1. BiGe2SbTe5 in No. 160, +1.6% biaxial strain in the (0001) plane: rev-vdW-DF2 a 4.328 angstrom, lattice parameter c 52.90 angstrom, density 6.468 g/cm3, average nearest-neighbor distance ⟨dNN⟩ 2.990 angstrom, shortest bond length from Bi to its first coordination sphere 3.097 angstrom, d_max from Bi to its first coordination shell 3.219 angstrom
2. Hf2SSe5Zr in No. 156, +1% uniaxial strain along [0001]: rVV10 theoretical lowest direct band-gap energy E_dir 1.082 eV
3. GeO8Zr3 in No. 12, on the lattice of Sn3GeO8: vdW-DF2 effective mass of electrons 0.57 mₑ
4. Ga2AlAs3 in P3m1, P3m1 order with 33% unlike pairs: PBE formation enthalpy -0.4 eV/atom
5. HfSSe3V in No. 156, spins alternating (10-10) planes: vdW-DF-cx net magnetization 0.0 μB per atom
6. TiMoSi2 in P21/m, -1.2% uniaxial strain along [001]: PBEsol a 4.843 angstrom, lattice parameter b 4.002 angstrom, lattice parameter c 5.829 angstrom, density 5.880 g/cm3, average nearest-neighbor distance ⟨dNN⟩ 2.507 angstrom, shortest bond length from Mo to its first coordination sphere 2.519 angstrom
7. vacancy-ordered double perovskite cesium hexabromostannate(IV) in No. 225: LDA formation enthalpy -1.7 eV/atom
8. Zr2FeCo3 in R-3m: MACE-MPA-0 (machine-learned potential) mean atomic volume 14 Å3/atom
9. rutile FeF2 in P42/mnm, on the lattice of MnF2: r2SCAN+rVV10 maximum site-projected spin moment 3.439 μ_B [lab value: unstrained FeF2 (rutile, P42/mnm): ordered moment 4.05 μB (powder, for Fe, neutron diffraction)]
10. AlHf2LiO6 in No. 123: MACE-MPA-0 (machine-learned potential) lowest q = 0 optical phonon frequency ν_opt (minus sign if imaginary) -332.5 cm-1
11. As2STe2 in No. 160: GLLB-SC effective mass of electrons 0.08 mₑ
12. GaInSb2 in No. 31: PBEsol0 theoretical lowest direct band-gap energy E_dir 0.935 eV [lab value: Ga0.5In0.5Sb (alloy, F-43m): band gap 0.43 eV]
13. AlBN2 in P-4m2, +2% biaxial strain in the (110) plane: r2SCAN+D3(BJ) theoretical bandgap 3.7 eV
14. HfSnS4 in P-3m1, +1.6% uniaxial strain along [11-20], other dimensions held: rev-vdW-DF2 directionally averaged hole effective mass (harmonic mean) 0.774 mₑ, strain energy 2.161 meV atom⁻¹, uniaxial stress σ (positive in tension) 2.030 GPa
15. BiGe2InS5 in No. 156: rev-vdW-DF2 density 5.210 g/cm3, average nearest-neighbor distance ⟨dNN⟩ 2.672 angstrom, a 3.886 angstrom, lattice parameter c 15.34 angstrom, average nearest-neighbor distance at the 6-coordinate In site 2.701 angstrom
16. Cr2FeO5 in No. 38: PBE+U maximum site-projected spin moment 4.320 μ_B
17. HfTi3O8 in Immm: LDA (remark: doubtful: it includes the strain energy of another functional's geometry) formation enthalpy -3.5 eV/atom
18. CdPbS2 in No. 156, at 1.5 GPa: CHGNet 0.3.0 (machine-learned potential) mean atomic volume 29 Å3/atom
19. Ga2MgSc2 in No. 127, +1.5% biaxial strain in the (001) plane, other dimensions held: r2SCAN electronic density of states near the Fermi level (within about 0.2 eV) 0.646 states/eV per atom
20. carborundum in No. 187, -1% uniaxial strain along [1-100]: rev-vdW-DF2 effective mass of electrons 0.38 mₑ [lab value: unstrained SiC (phase not stated): electron mass 0.6 m_e]
21. AlInN2 in No. 31, at 3 GPa: PBE lowest q = 0 optical phonon frequency ν_opt (minus sign if imaginary) 99.06 cm-1
22. O2Pb3S in No. 164: PBEsol mean atomic volume 20 Å3/atom
23. SiSn in No. 44, +2.4% biaxial strain in the (001) plane, other dimensions held: PW91 theoretical bandgap 0.0 eV
24. cubic strontium titanium trioxide, +1% biaxial strain in the (001) plane: r2SCAN theoretical bandgap 2.2 eV [lab value: unstrained SrTiO3 (Pm-3m): band gap 3.2 eV (298 K)]